Computed values

When the (001) surface plane of chromium silicide CrSi in P2$_{1}$3, no. 198 (11.4 Å thick) is calculated with DFT-r2SCAN (remark: doubtful), the work function φ is 4.42 eV. Experiment gives CrSi (P213) a work function of 3.47 eV (298 K).
We ran DFT-HSE06 on ZnPS$_{3}$ in C2/m, no. 12 and found that its theoretical E$_{g}$ is 3.15 eV. Experiment gives ZnPS3 (C2/m) a band gap of 3.5 eV.
When the tetragonal CaC$_{2}$ (110) surface (8.1 Å thick) is calculated with PBEsol+D3, the valence band maximum below the vacuum level is 4.93 eV.
We ran DFT-PBEsol on the chalcopyrite In$_{0.5}$Ga$_{0.5}$P (110) surface (6.0 Å thick) and found that its theoretical E$_{g}$^dir is 0.784 eV. Experiment gives bulk In0.5Ga0.5P (alloy, F-43m) a band gap of 1.9 eV (298 K, direct, random alloy (disordered Ga/In)).
When CdHgZnTe3 in Imm2 is calculated with MACE-MPA-0 (machine-learned potential) (remark: without LO-TO splitting), the top zone-centre optical mode is 157 cm^-1.
When TiBiFeRuO6 in R3 is calculated with WC, the enthalpy of formation is -1.63 eV atom⁻¹.
When Hf$_{2}$Zr$_{2}$NbC$_{3}$N$_{2}$ in Imm2, no. 44 is calculated with PET-MAD-S 1.6 (machine-learned potential), the arithmetic mean of the Voigt and Reuss shear moduli is 160.4 GPa, the E$_{VRH}$ is 390.3 GPa, the highest Γ-point phonon frequency of the simulation cell is 606.8 cm^-1, the Hf$_{4}$NbC$_{3}$N$_{2}$–Zr$_{4}$NbC$_{3}$N$_{2}$ mixing energy (Imm2 endmembers as reference) is -3.849 meV atom⁻¹, the ν (Hill average) is 0.216 and the isotropic aggregate V$_{P}$ is 6.819 km s⁻¹.
When As on the S site (As$_{\mathrm{S}}$) in β-Zr$_{2}$N$_{2}$S (1 in every 6 substituted) is calculated with DFT (LDA) (remark: doubtful: it includes the strain energy of another functional's geometry), the substitution energy E$_{sub}$ is 3.06 eV.
We ran DFT-r2SCAN on Ag on the Cd site (Ag$_{\mathrm{Cd}}$) in hexagonal CdS (1 in every 18 substituted) (remark: doubtful: the moment doesn't fit the electron count, so bands are partly filled on this k-mesh) and found that its total spin magnetic moment of the cell is 0.778 μB and its largest local magnetic moment (spin contribution) is 0.133 μB.
When Se on the Sb site (Se$_{\mathrm{Sb}}$) (site 1 of 3) in Ga$_{2}$Al$_{4}$As$_{3}$Sb$_{3}$ in Cm, no. 8 (16.7% Se-doped) is calculated with SCAN, the theoretical largest E$_{g}$ near the Fermi energy is 0.575 eV and the theoretical occupied-unoccupied gap is 0.000 eV.
When a neutral N vacancy (next to 3 Al and 1 Sc) in ScInAl2N4 in P3m1 (32-atom cell, from the pure elements) is calculated with MACE-MPA-0 (machine-learned potential), the defect formation enthalpy ΔH$_{f}$ is 4.20 eV.
When a sheet of V2CO2 in I-4m2 (3 layers) is calculated with r2SCAN+rVV10, the theoretical E$_{g}$ is 0.00 eV.